Simulation summary

Task: estimate the r²SCAN+D3(BJ) result for SnTaZrSe₆ (P3m1).
Answer: volume per atom 24.5 Å^3/atom

Task: estimate the MACE-MPA-0 (machine-learned potential) result for PdFe₄Nb (F-43m).
Answer: volume per atom 13.2 Å^3/atom

Task: estimate the r²SCAN result for RuCuCaGe₂ (I-4m2).
Answer: volume per atom 17.6 Å^3/atom

Task: estimate the GGA-PBEsol result for MgSm2Y (P4mm).
Answer: volume per atom 30.7 Å^3/atom

Q: What does HSE06+D3 give for β-InSe (P63/mmc) (-1% uniaxial strain along [11-20])?
A: The volume per atom is 30.1 Å^3/atom.

Q: What does PET-OMat-S (machine-learned potential) give for NbCo2 (Immm)?
A: The volume per atom is 13.1 Å^3/atom.
Experimentally, NbCo2 (Fd-3m) has a volume of 12.95 Å³/atom (diffraction).

Q: What does HSEsol give for Au₄Nb (I4/m) (uniaxially strained by -1.6% along [001])?
A: The volume per atom is 16.8 Å^3/atom.

Task: estimate the r²SCAN result for LuScIn2N4 (Cmmm).
Answer: volume per atom 12.5 Å^3/atom

Task: estimate the PET-OMAD-S (machine-learned potential) result for AgZn₃Ca₆Ba₂ (I4mm).
Answer: volume per atom 31.7 Å^3/atom

Q: What does GGA-PBEsol give for Rb₂CsAt₃ (P-3m1)?
A: The volume per atom is 54.3 Å^3/atom.

Task: estimate the r²SCAN+SOC result for MoV (Cmmm).
Answer: volume per atom 14.4 Å^3/atom

Q: What does r²SCAN give for Ca₂MgF₆ (P-31m)?
A: The volume per atom is 13.4 Å^3/atom.

Task: estimate the PET-OMat-S (machine-learned potential) result for AuPdPt₁₀ (C2/m).
Answer: volume per atom 15.7 Å^3/atom

Q: What does r²SCAN+rVV10 give for Mg₆SO₃Se₂ (P1) (+2% isotropic strain within the (100) plane)?
A: The volume per atom is 17.6 Å^3/atom.

Q: What does r²SCAN give for Bi₂AuAgSr₂ (Cm)?
A: The volume per atom is 30.0 Å^3/atom.

Q: What does r²SCAN+rVV10 give for Zr2S3Te (P3m1)?
A: The volume per atom is 24.8 Å^3/atom.

Q: What does r²SCAN give for lead telluride (P6₃/mmc) (-2.4% isotropic strain within the (11-20) plane)?
A: The volume per atom is 34.7 Å^3/atom.
Experiment gives unstrained PbTe (Fm-3m) a volume of 33.61 Å³/atom (298 K, diffraction).

Q: What does SevenNet-0 (machine-learned potential) give for NbPdSi (P63/mmc)?
A: The volume per atom is 15.3 Å^3/atom.

Task: estimate the r²SCAN result for CaIn2Se4 (I422).
Answer: volume per atom 28.0 Å^3/atom

Task: estimate the GGA-PBEsol result for Ga₅As₃Se₃ (Pmm2).
Answer: volume per atom 23.7 Å^3/atom

Task: estimate the HSE result for β-diniobium nitride (P-31m).
Answer: volume per atom 13.2 Å^3/atom

Q: What does N12 give for Zn4Se3Te (Cm)?
A: The volume per atom is 23.9 Å^3/atom.

Task: estimate the non-SCC DFTB (tight binding) result for w-boron nitride (P6₃mc) (-1% isotropic strain within the (11-20) plane).
Answer: volume per atom 6.3 Å^3/atom
As measured, unstrained BN (F-43m) has a volume of 5.91 Å³/atom (diffraction).

Q: What does HSE give for Mg2ScWO6 (R3)?
A: The volume per atom is 10.8 Å^3/atom.

Task: estimate the r²SCAN+D3(BJ) result for ZnAlCu₂Mg₈ (P422) (uniaxially strained by -0.5% along [001]).
Answer: volume per atom 18.4 Å^3/atom

Task: estimate the MACE-MPA-0 (machine-learned potential) result for LuBa₂PO₆ (Fm-3m).
Answer: volume per atom 12.8 Å^3/atom

Task: estimate the r²SCAN result for AlLaLi₂O₄ (I-42m).
Answer: volume per atom 11.2 Å^3/atom

Q: What does OFR2 give for Ni3Al (Fm-3m)?
A: The volume per atom is 10.9 Å^3/atom.

Q: What does GAM give for SrAgBi (P63mc) (remark: doubtful: it relaxed to a cell whose proportions differ from the given one's by over 8%)?
A: The volume per atom is 32.4 Å^3/atom.
As measured, SrAgBi (P63/mmc) has a volume of 29.10 Å³/atom (diffraction).

Q: What does HSEsol give for Sc2ZnAl (P4/mmm) (+2% biaxial strain in the (110) plane)?
A: The volume per atom is 19.1 Å^3/atom.

Q: What does LDA give for TaP (I41md) (+1.6% biaxial strain in the (001) plane)?
A: The volume per atom is 15.5 Å^3/atom.

Q: What does WC give for CuAu₂ (P4/nmm)?
A: The volume per atom is 15.5 Å^3/atom.